Simulation summary

PBEsol run on B2NP in P-4m2, no. 115, (110) biaxial strain, ε = +1.2% finished: volume per atom = 8.7 Å3/atom
vdW-DF-cx run on CdCa2O3 in Immm, no. 71 finished: volume per atom = 13.5 Å3/atom
PET-OMAD-S (machine-learned potential) run on hexagonal La2O3 in P-3m1, -3% uniaxial strain along [11-20] (remark: doubtful: it relaxed to a cell whose proportions differ from the given one's by over 8%) finished: volume per atom = 15.7 Å3/atom; vs observed: unstrained La2O3 (Ia-3): volume 18.62 Å³/atom (diffraction)
PET-OMat-S (machine-learned potential) run on Ca2AgGa in P4/mmm finished: volume per atom = 25.4 Å3/atom
PBEsol run on AuPdTi in I4mm, no. 107, (110) biaxial strain, ε = -0.5% finished: volume per atom = 15.5 Å3/atom
PBEsol run on Al3CuNiCo in P3m1, no. 156, (11-20) biaxial strain, ε = -1.6% finished: volume per atom = 11.7 Å3/atom
HSE06 run on AuGeBi in P3m1, no. 156 finished: volume per atom = 23.5 Å3/atom
PBEsol run on La4Ba3O9 in R3, no. 146 finished: volume per atom = 19.2 Å3/atom
PBEsol run on LuSi2TaO8 in I-4m2, no. 119 finished: volume per atom = 10.8 Å3/atom
r2SCAN+D3(BJ)-ATM run on Zn3V in Cmcm, no. 63 finished: volume per atom = 13.8 Å3/atom; vs observed: Zn3V (Pm-3m): volume 14.24 Å³/atom (diffraction)
CHGNet 0.3.0 (machine-learned potential) run on AuK in Fm-3m, no. 225 finished: volume per atom = 40.2 Å3/atom
HISS run on Ta3Nb2 in R-3m finished: volume per atom = 18.0 Å3/atom
PET-OMat-S (machine-learned potential) run on Zn2AgTa in P4mm, no. 99 finished: volume per atom = 16.1 Å3/atom
PBEsol run on NbAlSn2O6 in Pmm2, no. 25 (remark: doubtful: it relaxed to a cell whose proportions differ from the given one's by over 8%) finished: volume per atom = 12.3 Å3/atom
r2SCAN-L run on SnPb3Te4 in P4/mmm, no. 123 finished: volume per atom = 34.5 Å3/atom
HSE06 run on AuBaSi in P-6m2, no. 187 finished: volume per atom = 27.3 Å3/atom
r²SCAN run on TaSc4Lu2O12 in P1, no. 1 finished: volume per atom = 11.8 Å3/atom
r²SCAN run on CuZr2Sb3 in P-4m2, no. 115 finished: volume per atom = 22.2 Å3/atom; vs observed: volume 22.51 Å³/atom (diffraction)
r²SCAN run on SnPb3SeTe3 in P4/mmm, no. 123 finished: volume per atom = 33.0 Å3/atom
r2SCAN50 run on Zn4SSeTe2 in Amm2, no. 38 finished: volume per atom = 24.5 Å3/atom
PET-OMAD-S+D3(BJ) (machine-learned potential) run on SnGeSe4 in C2/m, +0.75% biaxial strain in the (100) plane (remark: doubtful: it relaxed to a cell whose proportions differ from the given one's by over 8%) finished: volume per atom = 21.8 Å3/atom
r²SCAN run on MoPt2-type Ni2V finished: volume per atom = 11.1 Å3/atom; vs observed: volume 11.57 Å³/atom (diffraction)
PBEsol run on SiO2 in R32, no. 155, under 20 GPa pressure finished: volume per atom = 11.8 Å3/atom; vs observed: SiO2 (P3221) at ambient pressure: volume 12.55 Å³/atom (diffraction)
PET-MAD-S 1.6 (machine-learned potential) run on HgZnTeSe in Cm, no. 8 finished: volume per atom = 28.7 Å3/atom
HSE06 run on HfNa2Rb2Te4 in C222, no. 21 finished: volume per atom = 43.8 Å3/atom
r²SCAN run on AlN in Fm-3m, no. 225, -1.6% [111] uniaxial strain finished: volume per atom = 8.1 Å3/atom; vs observed: unstrained AlN (P63mc): volume 10.43 Å³/atom (diffraction)
HSE06 run on AgMgAs in P4/nmm, no. 129 finished: volume per atom = 19.1 Å3/atom; vs observed: AgMgAs (F-43m): volume 20.25 Å³/atom (diffraction)
PBEsol run on Zn2SO in Pmc21, no. 26 finished: volume per atom = 15.1 Å3/atom
PBEsol run on SrAlGaPo4 in I222 finished: volume per atom = 34.2 Å3/atom
PET-OMat-S (machine-learned potential) run on NiAu5 in P4/mmm, no. 123 finished: volume per atom = 16.7 Å3/atom
HISS+SOC run on TlSe-type In0.5Ga0.5Te, under 4 GPa pressure finished: volume per atom = 27.2 Å3/atom
MACE-MPA-0 (machine-learned potential) run on NbZrGe2Sb2 in P4mm, no. 99, (001) biaxial strain, ε = -1% finished: volume per atom = 19.8 Å3/atom